compound	symmetry	method	remark	result	measured
C2H8I3NSn	Pna2_1	r²SCAN+rVV10	-	hydrostatic pressure coefficient of the energy gap -95.8 meV/GPa; computed ∂Eg/∂(ln V) 1.10 eV; computed dE_g^dir/d ln V 1.08 eV; hydrostatic bulk modulus 11.5 GPa	-
C13H13ClN4O	P-1	r²SCAN+rVV10	-	hydrostatic pressure coefficient of the energy gap -113 meV/GPa; computed ∂Eg/∂(ln V) 1.35 eV; computed dE_g^dir/d ln V 1.37 eV; hydrostatic bulk modulus 11.9 GPa	-
chromium phosphide (CrP4)	C2/c	r²SCAN	-	hydrostatic pressure coefficient of the energy gap -25.9 meV/GPa; computed ∂Eg/∂(ln V) 2.28 eV; computed dE_g^dir/d ln V 1.43 eV; slope of ln(magnetic moment) vs. ln(volume) 2.72; hydrostatic bulk modulus 88.1 GPa	bulk modulus = 132.3 GPa (powder, X-ray diffraction in a diamond anvil cell)
C4H15NO12Si5	P21	r²SCAN+rVV10	-	hydrostatic pressure coefficient of the energy gap 149 meV/GPa; computed ∂Eg/∂(ln V) -5.04 eV; computed dE_g^dir/d ln V -5.06 eV; hydrostatic bulk modulus 33.8 GPa	-
potassium magnesium cadmium arsenide (KMg2Cd2As3)	R-3m	r²SCAN+rVV10	-	hydrostatic pressure coefficient of the energy gap 59.3 meV/GPa; computed ∂Eg/∂(ln V) -2.32 eV; computed dE_g^dir/d ln V -2.32 eV; hydrostatic bulk modulus 39.1 GPa	-
KPb2Br5	I4/mcm	r²SCAN+rVV10	-	hydrostatic pressure coefficient of the energy gap -44.1 meV/GPa; computed ∂Eg/∂(ln V) 0.93 eV; computed dE_g^dir/d ln V 2.02 eV; hydrostatic bulk modulus 21.0 GPa	-
MnF3	C2/c	r²SCAN+U	-	hydrostatic pressure coefficient of the energy gap 128 meV/GPa; computed ∂Eg/∂(ln V) -2.64 eV; computed dE_g^dir/d ln V -2.35 eV; slope of ln(magnetic moment) vs. ln(volume) 0.02; hydrostatic bulk modulus 20.6 GPa	-
CuSeO3	P21/m	r²SCAN+rVV10	-	hydrostatic pressure coefficient of the energy gap 9.6 meV/GPa; computed ∂Eg/∂(ln V) -0.26 eV; computed dE_g^dir/d ln V -0.27 eV; slope of ln(magnetic moment) vs. ln(volume) 0.08; hydrostatic bulk modulus 27.2 GPa	-
Ta2Mo2O11	R-3m	r²SCAN+rVV10	-	hydrostatic pressure coefficient of the energy gap 19.2 meV/GPa; computed ∂Eg/∂(ln V) -0.72 eV; computed dE_g^dir/d ln V -0.84 eV; hydrostatic bulk modulus 37.3 GPa	-
ScSbTe3	Pnma	r²SCAN+rVV10	-	hydrostatic pressure coefficient of the energy gap -21.9 meV/GPa; computed ∂Eg/∂(ln V) 0.58 eV; computed dE_g^dir/d ln V 0.11 eV; hydrostatic bulk modulus 26.5 GPa	-
Sb2Se3	Fdd2	r²SCAN+rVV10	-	hydrostatic pressure coefficient of the energy gap -210 meV/GPa; computed ∂Eg/∂(ln V) 4.06 eV; computed dE_g^dir/d ln V 4.02 eV; hydrostatic bulk modulus 19.3 GPa	Sb2Se3 (Pnma): pressure slope of the gap = -140 meV/GPa, bulk modulus = 32.7 GPa (powder, pressure-volume equation of state)
MgCoP2O7	P-1	r²SCAN+U	-	hydrostatic pressure coefficient of the energy gap 7.3 meV/GPa; computed ∂Eg/∂(ln V) -0.82 eV; computed dE_g^dir/d ln V -0.78 eV; slope of ln(magnetic moment) vs. ln(volume) 0.01; hydrostatic bulk modulus 112 GPa	-
PrAsO4	I4_1/a	r²SCAN	4f levels left out	hydrostatic pressure coefficient of the energy gap 41.3 meV/GPa; computed ∂Eg/∂(ln V) -5.98 eV; computed dE_g^dir/d ln V -5.98 eV; hydrostatic bulk modulus 145 GPa	-
lithium oxide (Li2O)	Fm-3m	r²SCAN	-	hydrostatic pressure coefficient of the energy gap 24.6 meV/GPa; computed ∂Eg/∂(ln V) -2.14 eV; computed dE_g^dir/d ln V -7.94 eV; hydrostatic bulk modulus 87.2 GPa	bulk modulus = 75 GPa (antifluorite (alpha), powder XRD under pressure)
Ba2InNbO6	P4/mmm	r²SCAN	-	hydrostatic pressure coefficient of the energy gap -35.4 meV/GPa; computed ∂Eg/∂(ln V) 5.25 eV; computed dE_g^dir/d ln V 0.80 eV; hydrostatic bulk modulus 148 GPa	-
AgZrO(AsO4)	C2/c	r²SCAN	-	hydrostatic pressure coefficient of the energy gap -38.9 meV/GPa; computed ∂Eg/∂(ln V) 2.57 eV; computed dE_g^dir/d ln V 2.57 eV; hydrostatic bulk modulus 66.0 GPa	-